Calculated properties

Zr2Co2FeNi in C2/m, on the lattice of Zr2Co2NiPd by DFT (r2SCAN) -> mean distance to the nearest neighbour 2.600 Å, mean distance from the Fe site to its 6 nearest neighbours 2.508 Å
Cs2Mg2AsSb in P4mm by PET-MAD-S 1.6 (machine-learned potential) -> energy of formation -0.8 eV/atom
VRu2Cd in Fm-3m, at 10 GPa by HISS+SOC -> density of states within about 0.2 eV of the Fermi level 0.645 states/eV per atom, mean Fermi velocity 3.988 10⁵ m/s
BaCO3 in R3m, +0.5% biaxial strain in the (0001) plane by hybrid DFT (HSE06) -> calculated smallest direct gap 6.493 eV, energy relative to the unstrained cell 0.175 meV/atom, mean in-plane stress, positive in tension 0.518 GPa
WIr in I41/amd by HISS -> calculated band gap 0.0 eV
Ge$_{2}$SbScSe$_{5}$ in #156 by DFT (r2SCAN) (remark: doubtful: it includes the strain energy of another functional's geometry) -> energy of formation -0.6 eV/atom
AuLaZn$_{2}$ in #160 by MACE-MPA-0 (machine-learned potential) -> energy of formation -0.5 eV/atom
BiK$_{2}$S$_{4}$Y in #10, +2.25% [100] uniaxial strain by hybrid DFT (HSE06) -> calculated smallest direct gap 3.014 eV, energy relative to the unstrained cell 3.179 meV/atom, uniaxial stress, positive in tension 1.717 GPa
MoGeSi in Cmmm by hybrid DFT (HSE06) -> density of states within about 0.2 eV of the Fermi level 0.055 states/eV per atom, shear modulus (Hill average) 182.0 GPa, Young's modulus (Hill average) 422.6 GPa, Poisson's ratio (Hill average) 0.161, longitudinal speed of sound in a polycrystal 7.622 km/s, transverse speed of sound in a polycrystal 4.844 km/s
Ti5In in P-62m, +1% biaxial strain in the (0001) plane by DFT (LDA) -> calculated band gap 0.0 eV
AlRh$_{2}$Si$_{2}$ in #12 by hybrid DFT (HSE06) -> volume 14 Å³/atom
Be$_{3}$Hg$_{2}$Se$_{6}$Zn in #156 by LC-ωPBE -> volume 21 Å³/atom
GeSiSn$_{2}$ in #8 by SOGGA -> volume 29 Å³/atom
F$_{6}$PTl in #148 by DFT (r2SCAN) -> volume 14 Å³/atom; vs experimental value: F6PTl (Pa-3): volume = 15.64 Å³/atom (diffraction)
AlPd$_{2}$Sn$_{3}$ in #224 by hybrid DFT (HSE06) -> volume 21 Å³/atom
Al$_{4}$As$_{2}$InSb$_{3}$ in #160 by DFT (PBEsol) -> mean electron mass 0.09 m_e
TaZn2Sb in I-4m2 by MACE-MPA-0 (machine-learned potential) -> bulk modulus 141 GPa
Tl2PtIBr5 in I4mm by SCAN+rVV10 -> energy of formation -0.8 eV/atom
CuPtY$_{2}$ in #225 by N12-SX -> volume 21 Å³/atom
B$_{2}$Fe$_{3}$Pt in #42 by hybrid DFT (HSE06) -> volume 10 Å³/atom
AlAs$_{4}$Ga$_{2}$In in #25, biaxially strained by +1.6% in the (100) plane by DFT (r2SCAN) -> lowest optical phonon at the zone centre (negative if imaginary) 57.58 cm⁻¹
CdAl4As4S in R3m by SevenNet-l3i5 (machine-learned potential) -> energy of formation -0.5 eV/atom
Cu$_{3}$Ni in #221 by DFT (PBEsol) -> lowest optical phonon at the zone centre (negative if imaginary) 186.5 cm⁻¹
AgIn2Sn in P4mm by DFT (PBEsol) -> energy of formation 0.0 eV/atom